We ran WC on substitutional In on the Sn site in a sheet of SnZnS₂ (11.1% In-doped) (remark: doubtful) and found that its ionization potential (IP) is 5.61 eV.

We ran r2SCAN+D4 on Na₂ThF₆(10-10) surface (P-62m, #189) (20.7-Å-thick slab) and found that its ionization potential (IP) is 8.30 eV.

When a sheet of WSSe (R3m) (2 layers) is calculated with LDA (remark: doubtful), the ionization potential (IP) is 4.62 eV.

When K₂MgCl₄(100) surface (I4/mmm, #139) (9.8-Å-thick slab) is calculated with HSE06@PBE, the ionization potential (IP) is 7.30 eV.

When a 2D sheet of 3R-MoS₂ (5L) is calculated with PBE+D3(BJ) (remark: doubtful), the ionization potential (IP) is 5.32 eV. In the lab, MoS2 (2H monolayer, P63/mmc) shows an ionisation energy of 6.02 eV (monolayer, UPS).

We ran PBE+D4 on the (11-20) surface of BAlN2 (P3m1) (7.1 Å film) and found that its ionization potential (IP) is 4.96 eV.

When a neutral Te vacancy (site 1 of 4) in a sheet of BiSb₃Se₂Te₄ (20-atom simulation cell) is calculated with PBE+rVV10L (remark: doubtful), the ionization potential (IP) is 4.68 eV.

When Y₂Si₃N₄O₃ melilite(100) surface (7.6-Å-thick slab) is calculated with PBEsol, the ionization potential (IP) is 4.47 eV.

When the (0001) surface of rhombohedral YOF (R-3m) (18.8 Å film) is calculated with HSE06@PBE, the ionization potential (IP) is 7.61 eV.

When the (001) surface of α-cristobalite SiO2 (P41212) (5.3 Å film) is calculated with PBEsol, the ionization potential (IP) is 8.02 eV. In experiments on SiO2 (amorphous), the ionisation energy is 9.4 eV.

We ran HSE06 on a (001) film of SrS (about 9 Å thick, with Ba for the outermost Sr) and found that its ionization potential (IP) is 4.13 eV.

We ran LDA on the (010) surface of GaAl2Sb3 (Imm2) (13.0 Å film) and found that its ionization potential (IP) is 4.75 eV.

When a 2D sheet of 2H-MoTe₂ (P6₃/mmc, #194) (3L) is calculated with PBE0@PBE, the ionization potential (IP) is 5.25 eV. As measured, MoTe2 (P63/mmc) has an ionisation energy of 4.9 eV ((0001) face, photoemission).

When the (010) surface of VNbO4 (P21/c) (4.7 Å film) is calculated with r2SCAN+D3(BJ), the ionization potential (IP) is 5.46 eV.

We ran PBE on the (100) surface of ZrO2 (P42/nmc) (5.4 Å film) and found that its ionization potential (IP) is 4.95 eV.

When ordered Zn₀.₅Hg₀.₅Te(11-20) surface (R3m, #160) (4.5-Å-thick slab) is calculated with r2SCAN+rVV10, the ionization potential (IP) is 5.51 eV.

We ran LDA on GaAl₂P₃(11-20) surface (P3m1, #156) (9.6-Å-thick slab) and found that its ionization potential (IP) is 5.73 eV.

We ran HSE06 on Al₂CS(11-20) surface (R3m, #160) (6.9-Å-thick slab) and found that its ionization potential (IP) is 5.32 eV.

We ran PBEsol on ordered In₀.₈Al₀.₂P₀.₆As₀.₄(010) surface (Cm, #8) (4.2-Å-thick slab) and found that its ionization potential (IP) is 5.40 eV.

We ran PBEsol on the (11-20) surface of In2CTe (R3m) (3.9 Å film) and found that its ionization potential (IP) is 5.05 eV.

We ran HSE06 on diamond cubic Si(111) surface (Fd-3m, #227) (hydrogen-terminated film, 9.5 Å thick) and found that its ionization potential (IP) is 5.22 eV.

We ran PBEsol on InGa₂P₃(010) surface (Imm2, #44) (11.8-Å-thick slab) and found that its ionization potential (IP) is 5.28 eV.

We ran PBEsol on Li₄NH(001) surface (I4₁/a, #88) (9.8-Å-thick slab) and found that its ionization potential (IP) is 2.44 eV.

When ordered LiTa₀.₅Nb₀.₅O₃(010) surface (Amm2, #38) (13.3-Å-thick slab) is calculated with PBE, the ionization potential (IP) is 7.63 eV.